{"formula": "AgRh", "sg": "P4/mmm, #123", "xc": "PBEsol", "average volume per atom [Å3/atom]": 15.1}
{"formula": "Al", "sg": "I41/amd, #141", "xc": "PW91", "density of states N(E) averaged over approximately EF ± 0.2 eV [states/eV per atom]": 0.502, "Fermi velocity averaged over the Fermi surface [10⁵ m/s]": 13.60}
{"formula": "CHf2N", "sg": "P4/mmm, #123", "xc": "LDA", "density of states N(E) averaged over approximately EF ± 0.4 eV [states/eV per atom]": 0.218}
{"formula": "CN2NbZr2", "sg": "P-3m1, #164", "xc": "SevenNet-0 (machine-learned potential)", "Voigt–Reuss–Hill shear modulus [GPa]": 100.8, "Hill-averaged Young's modulus [GPa]": 269.9, "elastic modulus C11 [GPa]": 404.7, "elastic modulus C12 [GPa]": 204.7, "elastic modulus C13 [GPa]": 225.3, "elastic modulus C33 [GPa]": 384.2}
{"formula": "AlB2-type TiB2", "sg": "P6/mmm", "measured": "bulk modulus = 247.5 GPa", "xc": "r2SCAN", "bulk modulus K [GPa]": 261}
{"formula": "Ta3W", "sg": "P4/mmm, #123", "xc": "r2SCAN", "average volume per atom [Å3/atom]": 17.4}
{"formula": "InNaSe2", "sg": "C2/m, #12", "measured": "InNaSe2 (R-3m): volume = 23.79 Å³/atom (diffraction)", "xc": "PET-OMAD-S (machine-learned potential)", "average volume per atom [Å3/atom]": 23.8}
{"formula": "rutile-type F2Pd", "sg": "P42/mnm, #136", "measured": "volume = 13.87 Å³/atom (diffraction)", "xc": "PET-OMAD-S (machine-learned potential)", "average volume per atom [Å3/atom]": 13.4}
{"formula": "Al2GaP3", "sg": "I-4m2, #119", "xc": "PBEsol", "remark": "without LO-TO splitting", "top zone-centre optical mode [1/cm]": 448}
{"formula": "BeHgS2", "sg": "R3m, #160", "case": "+3.6% uniaxial strain along [0001]", "xc": "LAK", "calculated bandgap energy [eV]": 0.93}
{"formula": "Pt6ZnSn", "sg": "Fm-3m", "xc": "PET-OMAD-S (machine-learned potential)", "Voigt–Reuss–Hill shear modulus [GPa]": 70.55, "Hill-averaged Young's modulus [GPa]": 191.4, "highest Γ-point phonon frequency of the simulation cell [1/cm]": 199.5, "E_mix (ref. Pt3Sn and Pt3Zn, both Pm-3m) [meV/atom]": -6.392, "Poisson's ratio (Hill)": 0.357, "speed of sound (longitudinal, polycrystalline) [km/s]": 4.147}
{"formula": "CuNi", "sg": "I41/amd, #141", "xc": "PBEsol", "average volume per atom [Å3/atom]": 10.8}
{"formula": "akimotoite (MgSiO3)", "sg": "R-3", "measured": "formation enthalpy = -1486.6 kJ/mol (ilmenite, 298.15 K)", "xc": "LDA", "formation energy [eV atom⁻¹]": -3.16}
{"formula": "K3Na5S4", "sg": "P-43m, #215", "xc": "PBEsol", "remark": "doubtful: the cell and its end members may not have kept one structure", "E_mix (ref. Na2S and K2S, both Fm-3m) [meV/atom]": 47.94}
{"formula": "InAlNSb", "sg": "R3m", "xc": "SevenNet-l3i5 (machine-learned potential)", "elastic modulus C44 [GPa]": 16.00, "Poisson's ratio (Hill)": 0.392, "speed of sound (longitudinal, polycrystalline) [km/s]": 3.987, "aggregate shear-wave velocity VS [km/s]": 1.678, "Debye characteristic temperature from elastic data [K]": 200.8}
{"formula": "A15 SbTi3", "xc": "PET-OMAD-S (machine-learned potential)", "remark": "without LO-TO splitting", "top zone-centre optical mode [1/cm]": 273}
{"formula": "K5Na3S4", "sg": "P-43m, #215", "xc": "r2SCAN+D4", "calculated bandgap energy [eV]": 2.83}
{"formula": "GaBAs2", "sg": "P-4m2", "case": "-2% biaxial strain in the (001) plane", "xc": "PBEsol", "a [angstrom]": 3.582, "cell length c [angstrom]": 5.458, "D_calc [g/cm³]": 5.461, "mean distance to the closest neighbouring atom [angstrom]": 2.192, "shortest bond length from B to its first coordination sphere [angstrom]": 2.126, "longest B–neighbour distance in the first coordination sphere [angstrom]": 2.126}
{"formula": "Pt2CuAl", "sg": "I-4m2", "xc": "r2SCAN", "lowest q = 0 optical phonon frequency ν_opt (minus sign if imaginary) [1/cm]": 113.0}
{"formula": "MgS3Zn2", "sg": "I-4m2, #119", "xc": "HSE06@PBE", "calculated bandgap energy [eV]": 3.66}
{"formula": "PbBrCl", "sg": "P4/nmm", "xc": "r2SCAN", "remark": "doubtful", "cell length c [angstrom]": 7.445}
{"formula": "B2 AuLu", "measured": "volume = 21.35 Å³/atom (diffraction)", "xc": "PET-MAD-S 1.6 (machine-learned potential)", "average volume per atom [Å3/atom]": 21.3}
{"formula": "CMoSiW", "sg": "P3m1, #156", "xc": "PBEsol", "density of states N(E) averaged over approximately EF ± 0.2 eV [states/eV per atom]": 0.344, "Fermi velocity averaged over the Fermi surface [10⁵ m/s]": 4.437, "Voigt–Reuss–Hill shear modulus [GPa]": 170.3, "Hill-averaged Young's modulus [GPa]": 426.7, "elastic modulus C11 [GPa]": 445.9, "elastic modulus C12 [GPa]": 182.5}
{"formula": "half-Heusler FeSbTa", "xc": "WC", "formation energy [eV atom⁻¹]": -0.35}